Sn2CoFe (P6/mmm) / PBE / net moment: 0.4 μB/atom
ZrS2 (zirconium disulfide), sheet, uniaxial ε = -1.5% along the shortest lattice translation / PET-MAD-S 1.6 (machine-learned potential) / lowest optical phonon at the zone centre (negative if imaginary): 164.3 cm⁻¹
NbVO4 (Cmmm) / r2SCAN / lattice constant a: 6.507 Å / lattice constant b: 6.603 Å / density: 5.213 g/cm³ / mean distance to the nearest neighbour: 1.984 Å / longest distance from V to its first shell of neighbours: 2.011 Å
ZnCdS2 (P3m1), [0001] axis strained uniaxially by +2% / PBE+D3+U / hole mass (harmonic mean over directions): 0.517 m_e
8H-silicon carbide (P63mc), +3% (10-10) biaxial strain, out-of-plane dimension fixed / PBEsol (remark: doubtful) / energy relative to the unstrained cell: 31.37 meV/atom
In3ScO6 (R3), +4.5% shear strain between [1-100] and [11-20] / SevenNet-0 (machine-learned potential) / energy relative to the unstrained cell: 4.686 meV/atom / shear stress: 2.574 GPa
Al3P2As (Imm2) / LDA / energy of formation: -0.6 eV/atom
Fe6PtCo (P4/mmm), -3% biaxial strain in the (110) plane / MACE-MPA-0 (machine-learned potential) / energy relative to the unstrained cell: 13.11 meV/atom / mean in-plane stress, positive in tension: -5.074 GPa
CuRh (Cmmm) / PET-OMat-S (machine-learned potential) / energy of formation: 0.1 eV/atom
GaSe (gallium selenide), sheet / PBE+D3(BJ) / hole mass (harmonic mean over directions): 3.297 m_e / mean in-plane Young's modulus of the sheet: 69.93 N/m
ReO3-type tungsten(VI) oxide, ε_biax = +1% in the (110) plane / CHGNet 0.3.0 (machine-learned potential) / volume: 15 Å³/atom; vs measured: unstrained WO3 (P21/c): volume 13.24 Å³/atom (diffraction)
Cu2AlGaS4 (P-3m1) / SevenNet-0 (machine-learned potential) / volume: 19 Å³/atom